First-principles data

intermetallic VZn3Ga3 (R-3m, No. 166), neutral vanadium vacancy, cell size N_atoms = 28; DFT-HSE06; density of states within about 0.4 eV of the Fermi level: 0.278 states/eV per atom
hafnium titanium nitride Hf5TiN5 (C2/m, No. 12), (100) surface plane, d_slab = 9.4 Å; DFT-HSE06 (remark: doubtful: it includes the strain energy of another functional's geometry); surface energy: 2.94 J/m2
wolframite-type MgMoO4 (P2/c), (001) surface, 9.8 Å film; DFT (LDA); electron affinity: 5.19 eV
Bi2SbGaTe6 (Pm, No. 6), isolated sheet, 1 layer thick; DFT-HSE06; electron affinity: 4.78 eV
InAl4P2As3 (Imm2), (100) surface, 4.0 Å film; PBEsol+D3(BJ); ionization energy: 5.16 eV
Ga2Al2NP3 (Pm, No. 6); DFT-HSE06; theoretical widest gap near the Fermi level: 1.472 eV; theoretical gap between filled and empty levels: 1.472 eV
La2OSe2 (Ibam, No. 72), S replacing Se, 1 out of 12; DFT-HSE06; theoretical widest gap near the Fermi level: 1.473 eV; theoretical gap between filled and empty levels: 1.473 eV
rubidium palladium fluoride RbPdF6, slab model of the (11-20) surface, ~8 Å thick, indexed on the ordered crystal's axes, outermost F replaced by Br; DFT-PBEsol; work function: 6.12 eV
(110)-oriented intermetallic Nb2RhCo surface (P4/mmm, No. 123), d_slab = 5.9 Å; DFT-HSE06; theoretical band gap: 0.00 eV
intermetallic ZrTiPdIn (P4mm, No. 99); r2SCAN+SOC; density of states within about 0.2 eV of the Fermi level: 0.975 states/eV per atom; mean Fermi velocity: 2.742 10⁵ m/s
hafnium tin selenide Hf2SnSe6 (C2/m, No. 12), isolated sheet, layer count 2; HSE06+D3; electron affinity: 5.29 eV
intermetallic Ni4Zn (I4/m, No. 87); DFT-r2SCAN; energy of formation: -0.08 eV/atom
Rb3K2AgSb2 (R-3m); DFT-PBEsol (remark: doubtful); hole mass (harmonic mean over directions): 0.974 m_e
intermetallic Sr4Zn (I4/mmm, No. 139), Ga replacing Zn, 1 out of 5; r2SCAN+SOC; substitution energy: -0.57 eV
intermetallic NbFe3Ga2 (P-3m1, No. 164); DFT-PBEsol; lowest optical phonon at the zone centre (negative if imaginary): 95.84 cm⁻¹
UAs2 (Pnma); DFT-PBEsol; theoretical band gap: 0.00 eV; vs observed: UAs2 (P4/nmm): band gap = 0 eV (a metal, no gap)
intermetallic Nb6FeSn2 (P31m, No. 157); DFT-r2SCAN; density of states within about 0.4 eV of the Fermi level: 0.713 states/eV per atom
Al2SbBi, slab model of the (110) surface, thickness ≈ 9 Å, P substituted for the outermost Bi; DFT-PBEsol; theoretical band gap: 0.67 eV
lanthanum zirconium oxide La2Zr2O7 (Fd-3m, No. 227), Ti replacing Zr, 1 out of 8; DFT-HSE06; theoretical widest gap near the Fermi level: 5.198 eV; theoretical gap between filled and empty levels: 5.198 eV
W2MoS4Te2 (Cm, No. 8), isolated sheet, layer count 2; SG4; hole mass (harmonic mean over directions): 2.357 m_e
calcium molybdenum oxide Ca3MoO6 (R-3, No. 148); DFT (LDA) (remark: doubtful: it includes the strain energy of another functional's geometry); energy of formation: -3.18 eV/atom
BaAgCuSb2 (P4/nmm); DFT-r2SCAN; density of states within about 0.4 eV of the Fermi level: 0.327 states/eV per atom
intermetallic Ca4ZnSn2 (R-3m, No. 166), neutral Ca vacancy (5-fold site), cell size N_atoms = 28; DFT-r2SCAN; mean outward shift of the defect site's first shell of neighbours: -0.723 Å; largest shift of a host atom: 3.199 Å
intermetallic YNiAl5 (P4/mmm, No. 123); optB86b-vdW; density of states within about 0.4 eV of the Fermi level: 0.336 states/eV per atom